Calculated properties

With r2SCAN+rVV10, we obtain for AgPuH2Br8 in P-1 a calculated Eg (direct) of 0.29 eV and a calculated SOC-corrected band gap of 0.25 eV.
With hybrid DFT (HSE06), we obtain for BaCu4P10 in R3m a calculated Eg (direct) of 0.70 eV, a calculated SOC-corrected band gap of 0.70 eV and a calculated lowest direct bandgap including spin-orbit interaction of 0.70 eV.
Calculations on AgSeO3 in C2/m with r2SCAN+rVV10 yield a calculated Eg (direct) of 0.53 eV.
Calculations on Ba2CoO4 in P21/c with hybrid DFT (HSE06) yield a calculated Eg (direct) of 3.08 eV.
Calculations on Rb3Ac2PuS6 in C2/m with hybrid DFT (HSE06) yield a calculated Eg (direct) of 3.02 eV.
Calculations on Ba2DyNbO6 in Fm-3m with hybrid DFT (HSE06) (remark: 4f levels left out) yield a calculated Eg (direct) of 4.49 eV.
With hybrid DFT (HSE06), we obtain for KLiPbF6 in P-31c a calculated Eg (direct) of 5.72 eV, a calculated SOC-corrected band gap of 5.73 eV and a calculated lowest direct bandgap including spin-orbit interaction of 5.73 eV.
Calculations on MnRhTiO6 in P-31c with hybrid DFT (HSE06) yield a calculated Eg (direct) of 1.00 eV.
Calculations on BaMg2Hf2O7 in I4/mmm with hybrid DFT (HSE06) yield a calculated Eg (direct) of 5.67 eV, a calculated SOC-corrected band gap of 5.20 eV and a calculated lowest direct bandgap including spin-orbit interaction of 5.56 eV.
With DFT (r2SCAN), we obtain for LaCuSnS3 in P21/m a calculated Eg (direct) of 0.92 eV and a calculated SOC-corrected band gap of 0.91 eV.
With hybrid DFT (HSE06), we obtain for C16H16CuN2O10 in P-1 a calculated Eg (direct) of 2.95 eV.
Calculations on Y6MnSn2S14 in P3 with hybrid DFT (HSE06) yield a calculated Eg (direct) of 2.51 eV and a calculated SOC-corrected band gap of 2.50 eV.
Calculations on Ge3TeSe2 in P3m1 with GW (G0W0@r2SCAN) yield a calculated Eg (direct) of 0.81 eV, a quasi-particle pole strength at the valence band top of 0.77, a quasiparticle weight at the conduction band minimum of 0.77, a calculated SOC-corrected band gap of 0.59 eV and a calculated lowest direct bandgap including spin-orbit interaction of 0.78 eV.
Calculations on Ga2Te2Se in Cc with hybrid DFT (HSE06) yield a calculated Eg (direct) of 1.12 eV, a calculated SOC-corrected band gap of 1.02 eV and a calculated lowest direct bandgap including spin-orbit interaction of 1.02 eV. Measurements on Ga2Te2Se (defect zincblende with ordered vacancy planes, F-43m) find a band gap of 1.22 eV (optical transmission and reflectance). Measurements on Ga2Te2Se (defect zincblende, vacancies without long-range order, F-43m) find a band gap of 1.27 eV (optical transmission and reflectance).
With hybrid DFT (HSE06), we obtain for Pb5Al3F19 in I4cm a calculated Eg (direct) of 6.68 eV, a calculated SOC-corrected band gap of 6.03 eV and a calculated lowest direct bandgap including spin-orbit interaction of 6.08 eV.
With hybrid DFT (HSE06), we obtain for Tl3USn2Se6 in C2/m a calculated Eg (direct) of 1.44 eV.